Calculated properties

AlCr4B6 (131) (Cmmm)
functional: r2SCAN
work function: 4.84 eV

anatase-type zirconia
functional: r2SCANh
computed minimum direct energy gap: 5.60 eV
computed fundamental gap including spin–orbit effects: 5.38 eV
crystallographic density D_x: 4.78 g/cm^3
decomposition energy ΔE_d (compound minus competing phases): 48 meV/atom
lab value: ZrO2 (P21/c): band gap = 5.5 eV; ZrO2 (monoclinic, P21/c): smallest direct gap = 5.3 eV (electron energy loss spectroscopy); ZrO2 (phase not stated): density = 5.68 g/cm³ (powder, 298 K)

ZnMg4Se5 (R3m)
functional: strained cells' levels (r2SCAN, without spin-orbit coupling)
electron DP constant: 3.1 eV

Zn2Cu4Dy (I4/mmm)
functional: r2SCAN with the coupling to phonons
r2SCAN Sommerfeld coefficient: 10.53 mJ/(mol K²)

SnLa2O (Cmcm), temperature: 300
functional: r2SCAN
remark: without scattering by electrons; metallic, and in good metals electrons carry most of the heat; the lattice part leaves out scattering by electrons, so may be too high
highest principal lattice thermal conductivity (LTC) at 300 K from an r2SCAN phonon BTE calculation: 3.85 W/m-K
r2SCAN-BTE orientationally averaged lattice thermal conductivity at 300 K in the isotopically pure limit: 3.24 W/m-K
BTE-calculated LTC along the a axis at 300 K using r2SCAN: 3.85 W/m-K
b-axis lattice thermal conductivity at 300 K from the Boltzmann transport equation with r2SCAN: 2.63 W/m-K
κ_ph ∥ c (300 K, BTE, r2SCAN): 3.18 W/m-K

yttrium chromite (Pnma)
functional: HSE06
remark: with a line 96% as strong at 470 cm⁻¹
ν (strongest IR line, HSE06): 412 cm⁻¹

La4Te3S (Pm-3m)
functional: r2SCAN+rVV10, for the best-conducting or the mean polarisation
remark: above a zero of ε1 at 1.98 eV that is too damped to count
lowest plasmon energy (best-conducting or mean polarization): 10.67 eV

Ruddlesden–Popper Ti3Sr4O10
functional: HSE06
formation energy per atom: -3.23 eV atom⁻¹

PbZnVO4(OH) (Pnma)
functional: r2SCAN+U
shear modulus μ: 38 GPa
tensile modulus: 99 GPa

Mo5Cr11 (Pm), no spin
functional: r2SCAN+rVV10
bulk elastic modulus: 274 GPa

Sr2ZnS3 (Pnma)
functional: HSE06
computed E_gap: 3.34 eV

roaldite (tetrairon nitride)
functional: r2SCAN
bulk elastic modulus: 203 GPa
lab value: bulk modulus = 144.4 GPa (cubic, powder, 300 K, synchrotron XRD in diamond anvil cell)

Lu11Ge10 (I4/mmm)
functional: r2SCAN
atomic volume: 21.4 Å3/atom

Y7Ni2Te2 (Imm2)
functional: r2SCAN
remark: the magnetic order is undecided
net magnetic moment μ: 0.08 Bohr magnetons per atom

strontium orthoborate (R-3c)
functional: r2SCAN
high-frequency relative permittivity: 2.94
minimum optical phonon frequency at q = 0: 47 cm⁻¹
highest zone-centre phonon wavenumber with the longitudinal-optical (LO) correction: 1332 cm⁻¹

WMnYNaO6 (P2_1), start: r²SCAN
functional: G0W0 from r2SCAN
G₀W₀(r²SCAN) bandgap: 3.25 eV
smallest direct QP gap between same-spin bands from single-shot GW on r2SCAN: 3.25 eV
splitting between majority- and minority-spin conduction band minima in r²SCAN-based G0W0: 0.00 eV
quasiparticle spin splitting of the VB edge in r²SCAN-based G_0W_0: 0.00 eV